MoSbI (space group P6̄m2) was studied in LDA (remark: doubtful: it includes the strain energy of another functional's geometry), where its formation energy equals 0.12 eV/atom. ZrPt₃Si₃Ge (space group Pm) (external pressure of 8 GPa) was studied in PBEsol, where its electronic DOS in a window of about ±0.2 eV centered on the Fermi energy equals 0.400 states/eV per atom. Within HSE06, B2 CsAu is found to have a computed band gap of 1.27 eV. Experimentally, it has an optical gap of 2.6 eV (optical absorption). tiemannite (HgSe) (under biaxial strain of +4.5% in the (001) plane, other dimensions fixed) was studied in Stillinger-Weber (force field), where its E_strain equals 37.24 meV per atom and its mean in-plane stress (negative in compression) equals 4.345 GPa. Within PBEsol, Co₂NiGaN (space group P4/mmm) is found to have an average volume per atom of 10.2 Å3/atom. Within PBEsol, pyrite-type PdSe₂ (under uniaxial strain of -2.4% in the [110] direction) is found to have an average volume per atom of 19.3 Å3/atom. Measurements on unstrained PdSe2 (Pbca) find a volume of 21.20 Å³/atom (diffraction). InAlCdO₄ (space group R3m) was studied in PBE, where its density equals 5.964 g/cm3, its avg. NN distance rNN equals 2.016 angstrom, its unit cell dimension a equals 3.358 angstrom, its lattice parameter c equals 27.21 angstrom and its mean distance d_avg of the 4 nearest atoms from the Cd site equals 2.175 angstrom. Within PBE+D3(BJ), NbMo2ReS8 (space group P3m1) is found to have a density of 5.768 g/cm3, an avg. NN distance rNN of 2.412 angstrom, a unit cell dimension a of 3.197 angstrom, a lattice parameter c of 23.67 angstrom and a mean distance d_avg of the 6 nearest atoms from the Nb site of 2.443 angstrom. Within PBE, Au2Ag (space group P63/mmc) is found to have an electronic DOS in a window of about ±0.2 eV centered on the Fermi energy of 0.252 states/eV per atom. Mg2HgIn2Sn (space group Pm) was studied in PBEsol, where its formation energy equals -0.12 eV/atom. Tl₂SiF₆ (space group Fm3̄m) ((111) biaxial strain, ε = -2%) was studied in HSE06@PBE, where its computed band gap equals 6.00 eV. Nb₂SiAs (space group P6₃/mmc) was studied in MACE-MPA-0 (machine-learned potential), where its single-crystal elastic constant C44 equals 136.4 GPa, its Poisson's ratio (Voigt–Reuss–Hill average) equals 0.280, its polycrystalline P-wave velocity equals 6.083 km s⁻¹, its isotropic aggregate VS equals 3.361 km s⁻¹ and its Debye temperature from elastic wave velocities equals 430.8 K.